DFT results

Pb₅ZnSe₆ (space group C2/m) was studied in GW (G₀W₀@HSE06), where its computed smallest direct gap equals 1.107 eV.

Ti₄SnS₁₀ (space group C2/m) was studied in mTASK, where its computed smallest direct gap equals 0.961 eV.

Within AM05, YGaF₆ (space group Fm-3m) is found to have a computed smallest direct gap of 6.540 eV.

InGaSSe (space group P63mc) was studied in HSE06+D3(BJ), where its computed smallest direct gap equals 1.551 eV.

Ga₃In₄BN₈ (space group P3m1) was studied in HSE06, where its computed smallest direct gap equals 1.239 eV.

InAl3BN5 (space group R3m) was studied in HSEsol, where its computed smallest direct gap equals 2.298 eV.

Si (space group C2/m) ((010) biaxial strain, ε = +1.2%) was studied in DD-r²SCANH, where its computed smallest direct gap equals 1.358 eV. When unstrained Si (Fd-3m) is measured, the smallest direct gap is 3.3 eV (298 K).

ZnCd₄Se₅ (space group I-4) was studied in GW (G₀W₀@PBE), where its computed smallest direct gap equals 1.502 eV.

GeC (space group P3m1) (under 20 GPa) was studied in HSE06@PBE, where its computed smallest direct gap equals 4.424 eV.

Cu₂GeS₃ (space group Imm2) was studied in HSE06 (remark: doubtful), where its computed smallest direct gap equals 0.705 eV. Experimentally, Cu2GeS3 (Cc) has a band gap of 1.59 eV (exciton photoluminescence).

AgAlO2 (space group P63/mmc) was studied in LDA, where its computed smallest direct gap equals 2.567 eV.

CTe₂ (space group P4₂/mnm) was studied in DD-RSH-CAM, where its computed smallest direct gap equals 2.428 eV.

Within DD-RSH-CAM, Be₂SbN₃ (space group Cmc2₁) is found to have a computed smallest direct gap of 3.673 eV.

Within revM06, K₂InYI₆ (space group R3) is found to have a computed smallest direct gap of 5.113 eV.

InSiO3 (space group P-31m) was studied in GW (G₀W₀@r²SCAN), where its computed smallest direct gap equals 4.316 eV.

Within DD-r²SCANH, C₁₀H₁₀Br₆IN₂P (space group C2/m) (under 2 GPa) is found to have a computed smallest direct gap of 2.492 eV.